Computed values

MoMn₂Al₅ (space group I4/mmm, no. 139)
functional: HSE06
net magnetization: 0.8 μB/atom

ordered Rh₅Sn₀.₅Ge₂.₅ (space group Pm, no. 6), +3% biaxial strain in the (001) plane
functional: HSE06
average DOS within approximately ±0.4 eV of the Fermi level: 0.389 states/eV per atom

NiCu₃Al (space group I4mm, no. 107), at 7.5 GPa
functional: SG4
volume per atom: 11 Å³ per atom

C₆H₂Cl₂O₄ (space group P2₁/c, no. 14), +2% biaxial strain in the (001) plane
functional: r2SCAN+D3(BJ)
volume per atom: 12 Å³ per atom
measured: unstrained C6H2Cl2O4 (P21/c): volume 12.31 Å³/atom (100 K, diffraction)

Ba₅Bi₂OTe (space group P4/mmm, no. 123)
functional: SevenNet-0+D3(BJ) (machine-learned potential)
volume per atom: 39 Å³ per atom

MnSn6 (space group Cmcm), at 1 GPa
functional: r2SCAN
maximum first-shell Mn–neighbour separation r_max: 3.302 Å
volumetric change: -1.874 %

CaK₂I₄ (space group C2/m, no. 12)
functional: PBEsol
avg. NN distance at the K site (8 neighbors): 3.641 Å

K₂O (space group R3̄m, no. 166)
functional: LDA
remark: doubtful: it relaxed to a cell whose proportions differ from the given one's by over 8%
ΔHf: -1.2 eV/atom
measured: K2O (antifluorite, Fm-3m): formation enthalpy -363.2 kJ/mol (298 K)

C₂N₂ (space group Pbca, no. 61), +2% biaxial strain in the (001) plane, other dimensions held
functional: HSEsol
calculated minimum direct band gap: 6.257 eV

InGa₂ (space group I4/mmm, no. 139)
functional: PBEsol
ΔHf: 0.0 eV/atom

Rb2Sc2Bi2Se (space group I4/mmm)
functional: PBEsol
ΔHf: -0.9 eV/atom

Hf₆Co₄Cu₅Au (space group Amm2, no. 38), at 16 GPa
functional: LDA
average DOS within approximately ±0.4 eV of the Fermi level: 0.685 states/eV per atom

Heusler NbCo2Al (space group Fm-3m), at 8 GPa
functional: HSEsol
calculated electronic band gap: 0.0 eV

LaTaN₂O (space group Fmmm, no. 69), started as Fmmm
functional: RPA@r2SCAN
ΔHf: -2.1 eV/atom

BaCaAl₄Se₄Te₄ (space group C222, no. 21)
functional: GLLB-SC
calculated electronic band gap: 3.8 eV

LiSbS₂ (space group Pnma, no. 62)
functional: LAK
remark: doubtful: it includes the strain energy of another functional's geometry
ΔHf: -0.8 eV/atom

Ag₃In (space group I4/mmm, no. 139), +1.6% uniaxial strain along [001]
functional: PET-OMAD-S (machine-learned potential)
volume per atom: 18 Å³ per atom
measured: unstrained Ag3In (Pm-3m): volume 17.79 Å³/atom (diffraction)

KBaTa₂O₆ (space group Fm3̄m, no. 225)
functional: r2SCAN
Hill-averaged Poisson ratio: 0.257
longitudinal wave velocity of the polycrystalline aggregate: 6.740 km/s
polycrystalline transverse sound velocity: 3.855 km/s
θD from the mean sound velocity: 538.9 K

hcp Ni (space group P6₃/mmc, no. 194)
functional: MEAM (force field)
volume per atom: 11 Å³ per atom
measured: Ni (Fm-3m): volume 10.94 Å³/atom (diffraction)

Bi3O4At (space group P4/mmm)
functional: MGGAC
electron band mass: 0.21 m₀

ScHf₂Ru₉ (space group R3̄m, no. 166)
functional: OFR2
average DOS within approximately ±0.4 eV of the Fermi level: 1.182 states/eV per atom

SnGe₅SeTe₅ (space group Cm, no. 8)
functional: PET-OMat-S (machine-learned potential)
remark: without LO-TO splitting
highest optical phonon frequency at Γ: 181 cm⁻¹

PdNiSi (space group P4/nmm, no. 129)
functional: PET-OMat-S (machine-learned potential)
softest optical mode frequency at q = 0 (negative if unstable): 118.5 cm⁻¹

Hf2TiRu (space group P4/mmm), -1.5% biaxial strain in the (001) plane
functional: r2SCAN
average DOS within approximately ±0.2 eV of the Fermi level: 1.097 states/eV per atom
Fermi-surface average of vF: 3.164 10⁵ m/s
mean biaxial stress (tension positive): -3.933 GPa

δ′-Ti2N (space group I41/amd), -1.2% uniaxial strain along [001]
functional: r2SCAN
average transverse strain: 0.219 %

CdCr₂TiO₆ (space group R3, no. 146)
functional: WC
hole conductivity effective mass (directional harmonic mean): 1.988 m₀
maximum site-projected spin moment: 2.563 μB

Ba₃MnBi₂O₉ (space group P3̄m1, no. 164)
functional: HSE06
ΔHf: -1.9 eV/atom

Ti₄ZnSiC₂ (space group P6̄m2, no. 187)
functional: r2SCAN+SOC
average DOS within approximately ±0.2 eV of the Fermi level: 0.433 states/eV per atom

IrCu2Al4 (space group Cmmm)
functional: r2SCAN
maximum first-shell Cu–neighbour separation r_max: 3.048 Å

C₁₄H₂₀MnN₂S₁₀ (space group P1̄, no. 2)
functional: HSE06+D3(BJ)
remark: doubtful
electron band mass: 3.34 m₀

Ag₂SiSe₂S (space group Cmc2₁, no. 36)
functional: r2SCAN+rVV10
electron band mass: 0.18 m₀

BaAgNaSe₂ (space group Cmme, no. 67), on the lattice of BaAgCuSe2
functional: r2SCAN
polycrystalline transverse sound velocity: 1.929 km/s
θD from the mean sound velocity: 221.9 K